First-principles data

Task: estimate the LDA result for NbW₂Al₆ in C222.
Answer: theoretical bandgap 0.00 eV

Q: What does MACE-MPA-0 (machine-learned potential) give for PbSbAsO₆ in P312?
A: The lowest optical phonon frequency at Γ (imaginary shown as negative) is 73.00 cm-1.

Q: What does r2SCAN give for Ir₃Au₅ in P4/mmm (at the lattice parameters of Ir₃Rh₅)?
A: The near-Fermi-level density of states (DOS, window half-width ≈ 0.2 eV) is 1.020 states/eV per atom.

Q: What does PBEsol give for CoNiRu in P3m1?
A: The theoretical bandgap is 0.00 eV.

Task: estimate the PET-MAD-S 1.6 (machine-learned potential) result for Ga₈PAs₄Sb₃ in R3m.
Answer: bulk modulus 59 GPa

Q: What does r2SCAN+D3(BJ) give for C3H5ClN2O in P21/c?
A: The formation energy is -0.26 eV/atom.

Q: What does LC-ωPBE give for SnCd₂ZnSe₄ in P1?
A: The theoretical minimum direct band gap is 6.108 eV.

Task: estimate the PET-OMat-S (machine-learned potential) result for CuAgCdSiSe2Te2 in C2.
Answer: atomic volume 27.5 A^3/atom

Task: estimate the HSE06 result for Au₉CuNi₂ in Cmmm (at the lattice parameters of Au₉CuAg₂).
Answer: theoretical bandgap 0.00 eV

Task: estimate the HSE06 result for CdHg₃MgSe₅ in C222₁.
Answer: atomic volume 28.7 A^3/atom

Task: estimate the PBEsol result for Mg2C in Fm-3m (+1% uniaxial strain along [111]).
Answer: atomic volume 13.4 A^3/atom

Task: estimate the MS1 result for Mg₃Pt₃Ga₂ in Immm (remark: doubtful: it includes the strain energy of another functional's geometry).
Answer: formation energy -0.71 eV/atom

Q: What does r2SCAN give for Ba2RuFeO6 in Fm-3m (+1.5% uniaxial strain along [111], other dimensions held)?
A: The theoretical bandgap is 0.21 eV.

Task: estimate the r2SCAN result for Cd₃Hg₂S₃Te₂ in I-4m2.
Answer: isotropic shear modulus μ (Hill approximation) 12.68 GPa, Young's modulus (Voigt–Reuss–Hill average) 35.11 GPa, c11 78.39 GPa, c12 31.53 GPa and c13 44.68 GPa

Q: What does SCAN give for Ca₆AlSnO₂ in Fm-3m (+3% isotropic strain within the (001) plane)?
A: The theoretical bandgap is 0.00 eV.

Q: What does rev-vdW-DF2 give for SnSHCl in R3m (remark: doubtful: it relaxed to a cell whose proportions differ from the given one's by over 8%)?
A: The formation energy is 0.00 eV/atom.

Q: What does r2SCAN give for EuAgSeF in P4/nmm?
A: The spin polarization near EF is 99.10 % and the maximum site-projected spin moment is 6.537 Bohr magnetons.

Q: What does SevenNet-l3i5 (machine-learned potential) give for NaBaVF₆ in P312 (-1% isotropic strain within the (0001) plane)?
A: The E(ε) − E(0) is 0.605 meV atom⁻¹ and the mean in-plane stress σ∥ (positive = tensile) is -0.558 GPa.

Q: What does HSE06 give for β′-TaRu (at 4 GPa)?
A: The theoretical bandgap is 0.00 eV.

Task: estimate the rVV10 result for La₄Al₃In in C2/m.
Answer: near-Fermi-level density of states (DOS, window half-width ≈ 0.2 eV) 0.589 states/eV per atom

Task: estimate the BLYP result for Fe₃Sn in P6₃/mmc (+1% isotropic strain within the (10-10) plane).
Answer: magnetization M 1.62 μB per atom
Experimentally, unstrained Fe3Sn (P63/mmc) has a saturation moment per atom of 1.7 μB (single crystal, 2 K, SQUID magnetometry).

Q: What does r2SCAN+D3(BJ) give for C₄H₁₂F₄O₂Se₂Sn₂ in P-1 (at 2 GPa)?
A: The longest O bond length in the first coordination shell is 1.714 angstrom and the ΔV/V is -10.36 %.

Q: What does r2SCAN give for In₅AsAlP₇ in R3m (-3% isotropic strain within the (0001) plane)?
A: The lattice constant a is 4.066 angstrom, the c-axis length is 68.79 angstrom, the mass density is 4.516 g/cm³, the mean distance to the closest neighbouring atom is 2.453 angstrom, the smallest first-neighbour distance of arsenic is 2.326 angstrom and the longest As bond length in the first coordination shell is 2.359 angstrom.

Task: estimate the PBEsol result for AlB2-type CrB2 in P6/mmm (+3% biaxial strain in the (0001) plane).
Answer: atomic volume 7.5 A^3/atom
When unstrained CrB2 (P6/mmm) is measured, the volume is 7.82 Å³/atom (diffraction).

Q: What does BEEF-vdW give for PdLi₄ in Immm?
A: The near-Fermi-level density of states (DOS, window half-width ≈ 0.2 eV) is 0.332 states/eV per atom.

Q: What does r2SCAN give for MnCoBi₃ in Cmmm (under +5.4% shear between [001] and [010])?
A: The near-Fermi-level density of states (DOS, window half-width ≈ 0.2 eV) is 0.488 states/eV per atom, the spin polarization near EF is -6.85 % and the maximum site-projected spin moment is 3.978 Bohr magnetons.

Task: estimate the r2SCAN result for CrPt in Pmma (-3% isotropic strain within the (001) plane).
Answer: longest Pt bond length in the first coordination shell 2.793 angstrom and out-of-plane strain normal to (001) 2.063 %

Task: estimate the HISS result for UAuP₂ in I4/mmm.
Answer: near-Fermi-level density of states (DOS, window half-width ≈ 0.2 eV) 0.203 states/eV per atom and spin polarization near EF 9.06 %

Task: estimate the HSE06 result for Rh6ZnPt in Cmmm.
Answer: formation energy -0.15 eV/atom

Q: What does HSE06 give for Cd₂Hg₂Te₃S in P1 (uniaxial strain ∥ [001]: -2%)?
A: The lattice constant a is 6.448 angstrom, the lattice parameter b is 6.279 angstrom, the c-axis length is 7.851 angstrom, the mass density is 6.628 g/cm³, the mean distance to the closest neighbouring atom is 2.674 angstrom and the smallest first-neighbour distance of tellurium is 2.807 angstrom.

Task: estimate the MACE-MPA-0 (machine-learned potential) result for CoPtNi₃Al₅ in I4/mmm.
Answer: transverse elastic wave velocity in the polycrystal 2.895 km s⁻¹ and ΘD (elastic) 417.9 K

Task: estimate the r2SCAN result for Ni₃CuAl₂ in P3m1.
Answer: atomic volume 11.8 A^3/atom